Cs2MgCdBr6 (space group P-3m1), (10-10) surface, 13.1 Å film by PBEsol → electron affinity 2.45 eV
low cristobalite (silicon(IV) oxide), (100) surface, 7.6 Å film by HSE06@PBE → electron affinity 2.02 eV [expt.: SiO2 (amorphous): electron affinity 0.9 eV (298 K)]
orthorhombic ordered NbAs0.5P0.5 (010) (space group Imm2), 3.4 Å film by PBE → electron affinity 4.78 eV
cubic calcium dihydride (110) (space group Fm-3m), 11.4 Å film by PBEsol → electron affinity 2.33 eV
ordered In0.5Ga0.5Te, neutral V(Te) center (next to 3 Ga) in a sheet, 36-atom cell by HSE06@PBE (remark: doubtful) → electron affinity 4.60 eV
CaGeN2 (space group I-42d), (110) surface, 3.8 Å film by PBEsol → electron affinity 2.75 eV
TiSnS4, film, in (110) orientation,, about 8 Å thick (on the ordered crystal's own axes), with Te for the outermost S by LDA → electron affinity 5.71 eV
monoclinic Sb2SeTe2 (space group Pm), nanosheet, 2 layers by HSE06@PBE (remark: doubtful) → electron affinity 4.42 eV
tetragonal CuScSe2 (110) (space group I-42d), 6.0 Å film by PBEsol → electron affinity 4.24 eV
tetragonal silver gallium disulfide (110), 14.0 Å film by r2SCAN+D4 → electron affinity 4.17 eV
monoclinic zinc metasilicate (001) (space group C2/m), 11.0 Å film by HSE06@PBE → electron affinity 4.27 eV
ullmannite-type PdSbS (001) (space group P213), 12.5 Å film by PBE → electron affinity 4.76 eV
trigonal BeZn2SSe2 (11-20) (space group P3m1), 3.8 Å film by r2SCAN → electron affinity 2.81 eV
M'-YTaO4 (space group P2/c), (010) surface, 10.8 Å film by BLYP → electron affinity 3.10 eV
rocksalt magnesium monoxide (001), 17.0 Å film by PBE+D4 → electron affinity 1.42 eV [expt.: MgO (Fm-3m): electron affinity 1.2 eV]
KO4Cl, (001) film, about 7 Å thick, with Se for the outermost O by PBE → electron affinity 4.58 eV
cubic aluminium antimonide (110) (space group F-43m), 10.9 Å film by PBEsol+D3 → electron affinity 4.46 eV [expt.: electron affinity 3.6 eV ((110) face, photoelectric threshold minus the band gap)]
silicon monophosphide, nanosheet by PBE0@PBE → electron affinity 3.20 eV
shcherbinaite (divanadium pentoxide), (010) surface, 17.3 Å film by r2SCAN → electron affinity 5.62 eV [expt.: V2O5 (Pmmn): electron affinity 6.46 eV]
SnGeHf2O6, sheet by optB88-vdW (remark: doubtful) → electron affinity 2.65 eV
trigonal ordered Sn0.25Si0.75 (11-20) (space group P3m1), 4.1 Å film, hydrogen-capped by SCAN → electron affinity 2.77 eV
Al2AsSb (space group P3m1), (11-20) surface, 10.4 Å film by HSE06@PBE → electron affinity 3.73 eV
tetragonal hafnium(IV) oxide (100), 9.0 Å film by PBE → electron affinity 1.93 eV [expt.: HfO2 (phase not stated): electron affinity 2.7 eV]
monoclinic BiSbS3 (space group Cm), nanosheet, 1 layer by PBE+D3 (remark: doubtful) → electron affinity 5.08 eV
rocksalt rubidium bromide (110), 14.5 Å film by PBEsol → electron affinity 1.71 eV
SnPtS2Se2 (space group Pm), sheet, 1 layer by HSE06@PBE (remark: doubtful) → electron affinity 4.79 eV
Cu2WS4 (space group P-42m), sheet, 1 layer by vdW-DF-cx → electron affinity 4.15 eV
KCaCO3F (space group P-6m2), (11-20) surface, 5.1 Å film by PBE+D3(BJ) → electron affinity 1.05 eV
H2ZnO2 (space group P-3m1), sheet, 3 layers by r2SCAN+D3(BJ) → electron affinity 0.97 eV
gallium monoselenide, As(Se) center in a sheet, 1 in 18 by HSE06@PBE → electron affinity 5.19 eV
Ga2BSbAs2 (space group P3m1), (11-20) surface, 5.8 Å film by r2SCAN → electron affinity 4.90 eV
HfS2, sheet by HSEsol → electron affinity 5.00 eV